LDA run on hexagonal ordered Si0.5Ge0.5 in P63mc, no. 186, (10-10) biaxial strain, ε = +1% (remark: without LO-TO splitting) finished: top zone-centre optical mode = 406 cm^-1; vs measured: Si0.5Ge0.5 (diamond-type random alloy, Fd-3m): highest zone-centre phonon 490 cm⁻¹ (film, 300 K, Raman scattering)
GGA-PBEsol run on tetragonal Li2SiN2 in I4/mmm, no. 139 (remark: without LO-TO splitting) finished: top zone-centre optical mode = 1253 cm^-1
r2SCAN+D3(BJ) run on orthorhombic bromosilane in Pmn21, no. 31 (remark: without LO-TO splitting) finished: top zone-centre optical mode = 2276 cm^-1
GGA-PBEsol run on monoclinic Ba2LaBiO6 in C2/m, no. 12, under uniaxial strain of -1.5% in the [010] direction (remark: without LO-TO splitting) finished: top zone-centre optical mode = 636 cm^-1